Calculated properties

intermetallic SrHfIr2Al (I-4m2) was studied in r2SCAN, where its density of states N(E) averaged over approximately E<sub>F</sub> ± 0.2 eV equals 0.506 states/eV per atom, its Drude plasma energy ħω_p averaged over directions equals 3.658 eV, its free-carrier plasma energy in the ab plane equals 3.584 eV, its bare c-axis plasma frequency ω<sub>p</sub>,c equals 3.801 eV, its ρ × λ (directional average) equals 17.97 10⁻¹⁶ Ω m² and its ρλ perpendicular to the c-axis equals 19.37 10⁻¹⁶ Ω m². Within HSE06, yavapaiite-type BaGeP<sub>2</sub>O<sub>8</sub> is found to have a calculated direct gap E<sub>g</sub>,dir of 6.649 eV. rhombohedral Sn<sub>2</sub>SiGe<sub>2</sub> (#160) (at 4 GPa) was studied in PET-OMat-S (machine-learned potential), where its mean atomic volume equals 26 Å^3/atom. Within r2SCAN+D3(BJ), orthorhombic Cs<sub>2</sub>Rb<sub>2</sub>AuIBr<sub>2</sub> (#65) (remark: doubtful) is found to have a conduction-band effective mass of 1.09 m_e. Sc4SbTe4 (C2/m) (-2% uniaxial strain along [001]) was studied in PBEsol, where its mean atomic volume equals 26 Å^3/atom. Within PET-OMat-S (machine-learned potential), tetragonal Hf<sub>3</sub>Si<sub>2</sub> (#127) (biaxially strained by +0.5% in the (001) plane) (remark: without LO-TO splitting) is found to have a highest optical phonon frequency at Γ of 396 1/cm. Within PBEsol, Mn2FeSn (P4/mmm) is found to have a total magnetic moment per atom of 1.5 μ_B/atom. When Mn2FeSn (alloy, P63/mmc) is measured, the saturation moment per atom is 1.045 μB (5 K, neutron powder diffraction). rhombohedral H<sub>4</sub>SnNCl<sub>3</sub> (#146) (at 4.5 GPa) was studied in r2SCAN+D3(BJ), where its calculated E<sub>gap</sub> equals 0.8 eV.